First-principles data

[GGA-PBEsol] Ag1 Ni1 [R-3m, no. 166], [0001] axis strained uniaxially by +0.5%: average electron speed at the Fermi level = 3.071 10⁵ m/s, E(ε) − E(0) = 0.211 meV atom⁻¹, uniaxial stress (tension positive) = 1.079 GPa
[GGA-PBE] Al1 La2 Lu1 O6 [R3, no. 146]: formation energy = -3.22 eV per atom
[PET-MAD-S 1.6 (machine-learned potential)] Al1 I1 Mg1 Se2 [P2/m, no. 10], [001], [010] shear strain component = +1.8%: E(ε) − E(0) = 0.373 meV atom⁻¹, shear stress τ = 0.237 GPa
[GGA-PBEsol] HfZr2TiS8 [Pmm2] (remark: doubtful): mean density of states in a window of roughly ±0.4 eV centred on EF = 0.369 states/eV per atom, spin polarization near EF = 20.84 %
[PET-OMat-S (machine-learned potential)] Mn1 Nb1 Si2 [P21, no. 4]: formation energy = -0.35 eV per atom
[GFN1-xTB (tight binding)] Ge7 Si5 [P3m1, no. 156], +1.5% (10-10) biaxial strain: calculated band gap = 0.00 eV
[WC] Fe1 Pd2 Pt1 [Fm-3m, no. 225], 2 GPa: mean density of states in a window of roughly ±0.2 eV centred on EF = 0.821 states/eV per atom, average electron speed at the Fermi level = 3.036 10⁵ m/s, spin polarization near EF = -18.45 %, maximum local spin moment = 3.126 μB
[MACE-MPA-0 (machine-learned potential)] BaCaLuAsO6 [P4/nmm]: volume = 13.1 Å³/atom
[r2SCAN meta-GGA] O10 Ta3 V1 [Amm2, no. 38]: calculated direct band gap = 2.404 eV
[PBE+D3(BJ)] Mo3 Re1 S8 [Pmm2, no. 25], [001] axis strained uniaxially by -0.5%: mean density of states in a window of roughly ±0.4 eV centred on EF = 0.243 states/eV per atom, E(ε) − E(0) = 0.246 meV atom⁻¹, uniaxial stress (tension positive) = -0.867 GPa
[MACE-MPA-0 (machine-learned potential)] Cd2AgBiO4 [Pmc21]: volume = 17.7 Å³/atom
[PBE+D3(BJ)] Mo2 S1 Se2 Te1 [P21/m, no. 11], under biaxial strain of +2.4% in the (001) plane, other dimensions fixed: hole effective mass (harmonic mean over directions) = 0.965 mₑ, E(ε) − E(0) = 14.48 meV atom⁻¹, average of the two in-plane principal stresses (tension taken as positive) = 4.614 GPa
[GGA-PBEsol] Mg2 O4 Si1 [P-3m1, no. 164], [0001] axis strained uniaxially by -1%: unit cell dimension a = 5.963 Å, c lattice constant = 4.743 Å, density = 3.200 g/cc, mean distance to the closest neighbouring atom = 1.770 Å, d_min(Si–first shell) = 1.618 Å, longest Si–X distance (X = first-shell neighbor) = 1.662 Å; vs measured: unstrained Mg2 O4 Si1 (Pnma): density = 3.2 g/cm³ (theoretical density)
[r2SCAN+rVV10] Ga1 Ge2 Sb1 Te5 [P3m1, no. 156], +0.75% (0001) biaxial strain: mean density of states in a window of roughly ±0.2 eV centred on EF = 0.225 states/eV per atom
[GGA-PBEsol] H4 N2 Se1 Zn1 [P21, no. 4], same cell size and shape as ZnN2H4Te (remark: doubtful): hole effective mass (harmonic mean over directions) = 0.547 mₑ
[GGA-PBEsol] Ge1 Mg2 O6 Si1 [R3, no. 146]: Debye temperature from elastic constants = 793.8 K
[r2SCAN meta-GGA] Al1 Bi1 O6 Sn2 [Fm-3m, no. 225], 6 GPa (remark: doubtful): calculated direct band gap = 1.137 eV
[HSE06@PBE] O9 Te1 W2 [Cmmm, no. 65], ε = -3.6% along [100], all other strain components zero: calculated band gap = 2.34 eV
[GFN1-xTB (tight binding)] Ge1 Si1 [P-6m2, no. 187], under biaxial strain of -1.5% in the (10-10) plane, other dimensions fixed: E(ε) − E(0) = 6.282 meV atom⁻¹, average of the two in-plane principal stresses (tension taken as positive) = -2.990 GPa
[rigid-ion Morse (force field)] O4 Ti1 Zr1 [P-4m2, no. 115], 12 GPa (remark: without LO-TO splitting): maximum zone-center phonon frequency (no LO-TO splitting) = 931 1/cm; vs measured: O4 Ti1 Zr1 (alloy, Pbcn) at ambient pressure: highest zone-centre phonon = 799 cm⁻¹ (Raman spectroscopy)
[DFT-LDA] PbGeCO [P3m1]: calculated band gap = 0.00 eV
[GGA-PBE] cubic PbTiO3: volume = 12.5 Å³/atom; vs measured: PbTiO3 (P4mm): volume = 12.62 Å³/atom (298 K, diffraction)
[GGA-PBEsol] Ge1 Hf2 O8 Sn1 [Immm, no. 71], 2.5 GPa (remark: without LO-TO splitting): maximum zone-center phonon frequency (no LO-TO splitting) = 792 1/cm
[GGA-PBE] TiNb2N3 [C2/c]: mean density of states in a window of roughly ±0.4 eV centred on EF = 0.442 states/eV per atom, highest phonon frequency at q = 0 for the cell used in the calculation = 584.4 1/cm, energy relative to the ordered C2/m structure = 4.742 meV atom⁻¹